DFT results

We ran SevenNet-0 (machine-learned potential) on AgSeO₃ in P2₁/m, no. 11 and found that its bulk modulus is 44 GPa.
We ran MACE-MPA-0 (machine-learned potential) on BiPd$_{2}$ in Cmc2$_{1}$ (at the lattice parameters of Pd$_{2}$Sb) and found that its bulk modulus is 162 GPa.
When CaCuOS in P63mc is calculated with MACE-MPA-0 (machine-learned potential), the bulk modulus is 76 GPa.
When cubic TiF$_{3}$ is calculated with r²SCAN, the bulk modulus is 113 GPa.
We ran GGA-PBEsol on Cd$_{3}$MgSTe$_{3}$ in R3m and found that its bulk modulus is 43 GPa.
When Ca2MgRh2 in Immm is calculated with GGA-PBEsol, the bulk modulus is 69 GPa.
We ran PET-OMAD-S (machine-learned potential) on RhTiLiGe in F-43m and found that its bulk modulus is 145 GPa.
When Pt$_{2}$TeSe$_{6}$ in P-31m is calculated with GGA-PBEsol (remark: doubtful: differences from other cells or methods may come from unequal k-meshes, smearings or other settings), the bulk modulus is 58 GPa.
When Pt$_{6}$CrAs in P4/mmm is calculated with PET-OMat-S (machine-learned potential), the bulk modulus is 169 GPa.
When PtRuSr$_{8}$O$_{12}$ in R-3 is calculated with MACE-MPA-0 (machine-learned potential), the bulk modulus is 92 GPa.
We ran LDA on CuPt$_{5}$Co$_{4}$ in P4/mmm and found that its bulk modulus is 267 GPa.
When Bi$_{2}$Sb$_{4}$O$_{8}$BrCl in I4/mmm (at the lattice parameters of In$_{2}$Sb$_{4}$O$_{8}$BrCl) is calculated with SevenNet-l3i5 (machine-learned potential), the bulk modulus is 83 GPa.
We ran r²SCAN on TlSe-type InTlTe$_{2}$ and found that its bulk modulus is 23 GPa. As measured, InTlTe2 (I4/mcm) has a bulk modulus of 19.4 GPa (tetragonal TlSe-type (B37), powder, high-pressure synchrotron XRD).
When SrCo3B in Imma is calculated with GGA-PBEsol, the bulk modulus is 112 GPa.
We ran PET-OMAD-S (machine-learned potential) on LuInSe2 in R3m and found that its bulk modulus is 40 GPa.
When SnCdCu$_{2}$S$_{2}$Se$_{2}$ in Amm2 is calculated with PET-MAD-S 1.6 (machine-learned potential), the bulk modulus is 63 GPa.
When Ba$_{4}$SrMgN$_{2}$Bi$_{2}$ in Cmmm is calculated with GGA-PBEsol, the bulk modulus is 44 GPa.
When Rh$_{3}$TiB in Pm-3m is calculated with PET-MAD-S 1.6 (machine-learned potential), the bulk modulus is 218 GPa.
When Cu8AgAu in P2/m is calculated with SevenNet-0 (machine-learned potential), the bulk modulus is 140 GPa.
When HfSe$_{2}$ in Pca2$_{1}$ is calculated with GGA-PBEsol, the bulk modulus is 84 GPa.
When Co4CuAl3 in P4mm is calculated with PET-OMat-S (machine-learned potential), the bulk modulus is 146 GPa.
When Mo1 Ni2 Ti4 W1 in #123 is calculated with GGA-PBEsol, the bulk modulus is 180 GPa.
When Be$_{4}$RbAs$_{3}$ in P4/mmm is calculated with GGA-PBEsol, the bulk modulus is 48 GPa.
We ran MACE-MPA-0 (machine-learned potential) on Sc$_{3}$YO$_{6}$ in R-3 and found that its bulk modulus is 129 GPa.